Computed values

1. K2Mg2PSb in P4mm: M06 calculated band gap 2.57 eV
2. K2NaH2F in Cm, -1.2% equibiaxial strain in (001): GW (G0W0 from r2SCAN) calculated band gap 6.26 eV
3. MgZnCd2Te4 in Cm, +3% biaxial strain in the (010) plane, other dimensions held: HSE06 calculated band gap 1.64 eV
4. Pd2PtSn4 in C2/m: HSE06 calculated band gap 0.00 eV
5. Mg2STe in R3m: mBEEF calculated band gap 2.47 eV
6. RbAgCl2 in P4/nmm: LDA calculated band gap 2.01 eV
7. PtTeSe in P2/m: HSE06+D3(BJ) calculated band gap 0.00 eV
8. LuRhAu2 in P4/mmm, at the lattice parameters of ScRhAu2: HISS calculated band gap 0.00 eV
9. MgCdZnSe3 in P63mc: r2SCAN-L calculated band gap 1.44 eV
10. Pb5C4Ge in I-4m2, -0.5% biaxial strain in the (001) plane: HSE06 calculated band gap 0.00 eV
11. Sc2HfO2 in Immm, on the lattice of Sc2HfN2: OFR2 calculated band gap 0.00 eV
12. C49 titanium disilicide, +3% uniaxial deformation along [001]: HSE06 calculated band gap 0.00 eV [measured: unstrained TiSi2 (C49, Cmcm): band gap 0 eV (metallic, no gap)]
13. selenium disulfide in P1: HSE06+D3 calculated band gap 2.82 eV
14. CaMn2As2 in P-3m1: HISS (remark: not the ground state; doubtful) calculated band gap 0.57 eV
15. Cu2HgZrSe2Te2 in Fmm2, +2% equibiaxial strain in (100): PBEsol calculated band gap 0.40 eV
16. 4H-SnS2 in P63mc, +3% biaxial strain in the (0001) plane: r2SCAN+D3(BJ) calculated band gap 1.25 eV [measured: unstrained SnS2 (4-layer polytype, P63mc): band gap 2.22 eV (optical absorption)]
17. divanadium carbide in R-3m, at the lattice parameters of Mo2C: HSE06 calculated band gap 0.00 eV [measured: unstrained VC0.5 (alloy, orthorhombic, Pbcn): band gap 0 eV (a metal, no gap)]
18. Ag2HgBr2I2 in P1, +0.75% equibiaxial strain in (010): revM11 calculated band gap 6.69 eV
19. ScW5 in Cmmm: MVS calculated band gap 0.00 eV
20. KRbPdO2 in C2/m: M08-HX calculated band gap 6.53 eV
21. LiRhO2 in Fd-3m: HSE06 calculated band gap 3.37 eV
22. YSeH in P63/mmc: WC calculated band gap 1.83 eV
23. Ga4As2BiP in I-4, under biaxial strain of +1.6% in the (110) plane, other dimensions fixed: PBEsol calculated band gap 0.00 eV
24. TaW2Mo in Pm: HSE06 calculated band gap 0.00 eV
25. La4SnSe3 in I4/mmm, +1.6% uniaxial strain along [100], other dimensions held: HSE06 calculated band gap 0.00 eV
26. Ca2LaFeO6 in Fm-3m: r2SCANh (remark: not the ground state) calculated band gap 2.02 eV
27. Ba4P2IBr in P2/m: LC-ωPBE calculated band gap 6.41 eV
28. Hf3Ga in Pm-3n: LDA calculated band gap 0.00 eV
29. MgCd2Hg2Te5 in R3m, -1% biaxial strain in the (0001) plane: B3LYP (remark: doubtful: the k-mesh, or the interpolation on it, may be too coarse) calculated band gap 1.17 eV
30. Ta3W3Li4 in Amm2: r2SCAN calculated band gap 0.00 eV
31. Ta3Nb3Pt2 in Pmm2: r2SCAN calculated band gap 0.00 eV
32. LaIrZn in P-6m2, +2.4% uniaxial strain along [1-100]: HSEsol calculated band gap 0.00 eV